First-principles data

1. NbW<sub>7</sub> in Im-3m, No. 229: DFT (PBEsol) (remark: doubtful) electron-phonon coupling strength λ 0.225
2. YNi2 in Fd-3m: r2SCAN meta-GGA electron-phonon coupling strength λ 0.157, 300 K electron mean free path 10.20 nm
3. Ir (iridium): r2SCAN meta-GGA electron-phonon coupling strength λ 0.429, 300 K electron mean free path 8.497 nm; vs expt.: electron–phonon coupling constant = 0.34 (by McMillan's formula, inverted McMillan formula from Tc and the Debye temperature)
4. purple plague (AuAl<sub>2</sub>): r2SCAN meta-GGA electron-phonon coupling strength λ 0.348, 300 K electron mean free path 18.61 nm
5. WNbMo<sub>2</sub> in Fm-3m, No. 225, lattice fixed to that of TaNbMo<sub>2</sub>: DFT (PBEsol) (remark: doubtful) electron-phonon coupling strength λ 0.271
6. face-centered cubic titanium: DFT (PBEsol) electron-phonon coupling strength λ 1.187, 300 K electron mean free path 1.627 nm; vs expt.: Ti (P63/mmc): electron–phonon coupling constant = 0.38 (empirical, from tunnelling, Tc and specific heat)
7. L12 ZrIr3 in Pm-3m: DFT (PBEsol) electron-phonon coupling strength λ 0.394, 300 K electron mean free path 10.36 nm
8. Pt in Fm-3m: DFT (PBEsol) electron-phonon coupling strength λ 0.544, 300 K electron mean free path 5.826 nm; vs expt.: electron–phonon coupling constant = 0.6 (empirical, from tunnelling, Tc and specific heat)
9. ZnPt in P-6m2, No. 187, lattice fixed to that of LiPt: r2SCAN meta-GGA (remark: doubtful) electron-phonon coupling strength λ 0.300
10. rock-salt lanthanum monosulfide in Fm-3m, No. 225, P = 2 GPa: r2SCAN meta-GGA electron-phonon coupling strength λ 0.400, 300 K electron mean free path 7.096 nm
11. AlB2-type vanadium diboride, +4.5% shear deformation between [0001] and [11-20]: DFT (PBEsol) electron-phonon coupling strength λ 0.316, 300 K electron mean free path 9.482 nm
12. W<sub>7</sub>Ti in Pm-3, No. 200: DFT (PBEsol) electron-phonon coupling strength λ 0.402, 300 K electron mean free path 4.907 nm
13. B2 AuMg: r2SCAN meta-GGA electron-phonon coupling strength λ 0.392, 300 K electron mean free path 16.07 nm
14. body-centered cubic vanadium, +1% equibiaxial strain in (001): DFT (PBEsol) (remark: doubtful) electron-phonon coupling strength λ 1.593; vs expt.: unstrained V (Im-3m): electron–phonon coupling constant = 0.82 (inversion of superconducting tunnelling spectra)
15. rock-salt NbC in Fm-3m: DFT (PBEsol) (remark: doubtful) electron-phonon coupling strength λ 0.803; vs expt.: electron–phonon coupling constant = 0.61
16. fluorite-type PtGa2 in Fm-3m, -1% biaxial strain in the (110) plane: DFT (PBEsol) electron-phonon coupling strength λ 0.665, 300 K electron mean free path 7.741 nm
17. rock-salt lanthanum monoselenide: r2SCAN meta-GGA electron-phonon coupling strength λ 0.457, 300 K electron mean free path 5.481 nm; vs expt.: electron–phonon coupling constant = 0.42 (by McMillan's formula, quoted in Table S2 with specific-heat data)
18. C15 Laves phase TaV<sub>2</sub>: r2SCAN meta-GGA (remark: doubtful) electron-phonon coupling strength λ 1.169, 300 K electron mean free path 1.420 nm
19. C15 ZrMo2 in Fd-3m, at 10 GPa: DFT (PBEsol) electron-phonon coupling strength λ 0.292, 300 K electron mean free path 9.930 nm
20. Pd (palladium): DFT (PBEsol) electron-phonon coupling strength λ 0.344, 300 K electron mean free path 7.560 nm
21. face-centered cubic zirconium: DFT (PBEsol) electron-phonon coupling strength λ 1.283, 300 K electron mean free path 1.962 nm; vs expt.: Zr (P63/mmc): electron–phonon coupling constant = 0.41 (empirical value)
22. L12 Pt3In in Pm-3m: DFT (PBEsol) electron-phonon coupling strength λ 0.395, 300 K electron mean free path 5.749 nm